{"compound": "zinc-blende indium nitride", "expt.": "InN (P63mc): Debye temperature 674 K (300 K)", "method": "PBEsol+D3", "remark": "doubtful", "longitudinal acoustic velocity (polycrystalline average) [km s⁻¹]": 5.247, "vt (polycrystal) [km s⁻¹]": 2.549, "elastic Debye temperature θD [K]": 340.5}
{"compound": "zinc-blende gallium phosphide", "space_group": "F-43m", "expt.": "longitudinal speed of sound 6.32 km/s (298 K), transverse speed of sound 3.75 km/s, Debye temperature 435 K", "method": "PET-MAD-S 1.6 (machine-learned potential)", "longitudinal acoustic velocity (polycrystalline average) [km s⁻¹]": 5.903, "vt (polycrystal) [km s⁻¹]": 3.465, "elastic Debye temperature θD [K]": 419.8}
{"compound": "ordered Li2Se0.25S0.75", "space_group": "Pm-3m", "method": "WC", "longitudinal acoustic velocity (polycrystalline average) [km s⁻¹]": 6.223, "vt (polycrystal) [km s⁻¹]": 3.869, "elastic Debye temperature θD [K]": 502.0}
{"compound": "zinc-blende CdSe", "space_group": "F-43m", "expt.": "CdSe (P63mc): longitudinal speed of sound 3.68 km/s (polycrystal, 295 K, ultrasonic pulse-echo), transverse speed of sound 1.622 km/s (polycrystal, 295 K, ultrasonic pulse-echo), Debye temperature 181 K", "method": "MACE-MPA-0 (machine-learned potential)", "longitudinal acoustic velocity (polycrystalline average) [km s⁻¹]": 3.250, "vt (polycrystal) [km s⁻¹]": 1.543, "elastic Debye temperature θD [K]": 165.8}
{"compound": "K2AgInCl6", "space_group": "Fm-3m", "method": "PET-OMAD-S (machine-learned potential)", "longitudinal acoustic velocity (polycrystalline average) [km s⁻¹]": 3.759, "vt (polycrystal) [km s⁻¹]": 1.741, "elastic Debye temperature θD [K]": 194.5}
{"compound": "ordered Sn0.125Ge0.875", "space_group": "P-43m", "method": "LDA", "longitudinal acoustic velocity (polycrystalline average) [km s⁻¹]": 4.820, "vt (polycrystal) [km s⁻¹]": 2.914, "elastic Debye temperature θD [K]": 336.3}
{"compound": "AlInS3", "space_group": "R3c", "method": "GGA-PBEsol", "longitudinal acoustic velocity (polycrystalline average) [km s⁻¹]": 5.854, "vt (polycrystal) [km s⁻¹]": 3.097, "elastic Debye temperature θD [K]": 384.5}
{"compound": "ordered In0.3Ga0.5Al0.2Sb", "space_group": "Pm", "method": "PET-OMAD-S (machine-learned potential)", "longitudinal acoustic velocity (polycrystalline average) [km s⁻¹]": 3.826, "vt (polycrystal) [km s⁻¹]": 2.117, "elastic Debye temperature θD [K]": 225.0}
{"compound": "ordered AlAs0.75P0.25", "space_group": "P-43m", "method": "PET-MAD-S 1.6+D3(BJ) (machine-learned potential)", "longitudinal acoustic velocity (polycrystalline average) [km s⁻¹]": 6.109, "vt (polycrystal) [km s⁻¹]": 3.489, "elastic Debye temperature θD [K]": 412.1}
{"compound": "RbHgF3", "space_group": "Pm-3m", "method": "GGA-PBE", "longitudinal acoustic velocity (polycrystalline average) [km s⁻¹]": 3.477, "vt (polycrystal) [km s⁻¹]": 1.590, "elastic Debye temperature θD [K]": 197.2}
{"compound": "NaCl-type tin telluride", "expt.": "longitudinal speed of sound 3.23 km/s (298 K), transverse speed of sound 1750 m/s (ultrasonic pulse echo), Debye temperature 184 K (from elastic constants, ultrasonic pulse echo)", "method": "GGA-PBE", "longitudinal acoustic velocity (polycrystalline average) [km s⁻¹]": 3.533, "vt (polycrystal) [km s⁻¹]": 2.108, "elastic Debye temperature θD [K]": 216.8}
{"compound": "ordered In0.75Ga0.25Sb0.5P0.5", "space_group": "Amm2", "method": "r2SCAN+D3(BJ)", "longitudinal acoustic velocity (polycrystalline average) [km s⁻¹]": 4.287, "vt (polycrystal) [km s⁻¹]": 2.339, "elastic Debye temperature θD [K]": 255.2}
{"compound": "Ga3B3As5N", "space_group": "P31m", "method": "GGA-PBEsol", "longitudinal acoustic velocity (polycrystalline average) [km s⁻¹]": 6.199, "vt (polycrystal) [km s⁻¹]": 3.725, "elastic Debye temperature θD [K]": 487.8}
{"compound": "Al5GaAs2Sb4", "space_group": "C2", "method": "PET-OMat-S (machine-learned potential)", "longitudinal acoustic velocity (polycrystalline average) [km s⁻¹]": 4.746, "vt (polycrystal) [km s⁻¹]": 2.737, "elastic Debye temperature θD [K]": 298.2}
{"compound": "cubic SrZrO3", "space_group": "Pm-3m", "method": "rigid-ion Morse (force field)", "longitudinal acoustic velocity (polycrystalline average) [km s⁻¹]": 7.771, "vt (polycrystal) [km s⁻¹]": 4.390, "elastic Debye temperature θD [K]": 597.7}
{"compound": "MnFe2Ni", "space_group": "P4/mmm", "method": "LDA", "remark": "doubtful", "longitudinal acoustic velocity (polycrystalline average) [km s⁻¹]": 6.932, "vt (polycrystal) [km s⁻¹]": 3.894, "elastic Debye temperature θD [K]": 598.9}
{"compound": "zinc-blende CdS", "space_group": "F-43m", "expt.": "CdS (P63mc): longitudinal speed of sound 4.5 km/s (300 K), Debye temperature 216 K (calorimetric, low-temperature limit, T = 0; Mn impurity present); CdS (hexagonal, point group 6mm, P63mc): transverse speed of sound 1800 m/s, or 1.8 km/s (single crystal, shear mode)", "method": "r2SCAN+D3(BJ)", "longitudinal acoustic velocity (polycrystalline average) [km s⁻¹]": 4.239, "vt (polycrystal) [km s⁻¹]": 1.869, "elastic Debye temperature θD [K]": 215.0}
{"compound": "zinc-blende SiGe", "space_group": "F-43m", "method": "r²SCAN", "longitudinal acoustic velocity (polycrystalline average) [km s⁻¹]": 6.595, "vt (polycrystal) [km s⁻¹]": 4.049, "elastic Debye temperature θD [K]": 480.0}
{"compound": "AlInB2O6", "space_group": "R-3", "method": "GGA-PBEsol", "longitudinal acoustic velocity (polycrystalline average) [km s⁻¹]": 8.298, "vt (polycrystal) [km s⁻¹]": 4.604, "elastic Debye temperature θD [K]": 729.8}
{"compound": "cadmium oxide (CdO)", "space_group": "F-43m", "expt.": "CdO (NaCl structure, Fm-3m): Debye temperature 255 K (diffraction, neutral-atom scattering factors, X-ray Debye-Waller factors)", "method": "MACE-MPA-0 (machine-learned potential)", "longitudinal acoustic velocity (polycrystalline average) [km s⁻¹]": 4.254, "vt (polycrystal) [km s⁻¹]": 1.689, "elastic Debye temperature θD [K]": 221.2}
{"compound": "luzonite-type In0.25Ga0.75P", "method": "GFN1-xTB (tight binding)", "longitudinal acoustic velocity (polycrystalline average) [km s⁻¹]": 5.360, "vt (polycrystal) [km s⁻¹]": 2.836, "elastic Debye temperature θD [K]": 331.2}
{"compound": "cubic perovskite cesium strontium fluoride", "method": "GGA-PBEsol", "longitudinal acoustic velocity (polycrystalline average) [km s⁻¹]": 4.115, "vt (polycrystal) [km s⁻¹]": 2.230, "elastic Debye temperature θD [K]": 267.1}
{"compound": "K2NaAlAsP", "space_group": "Ima2", "method": "GGA-PBE", "longitudinal acoustic velocity (polycrystalline average) [km s⁻¹]": 4.227, "vt (polycrystal) [km s⁻¹]": 2.517, "elastic Debye temperature θD [K]": 276.8}
{"compound": "Sn3SiGe3C", "space_group": "R3m", "method": "PET-OMat-S (machine-learned potential)", "longitudinal acoustic velocity (polycrystalline average) [km s⁻¹]": 4.382, "vt (polycrystal) [km s⁻¹]": 2.450, "elastic Debye temperature θD [K]": 281.9}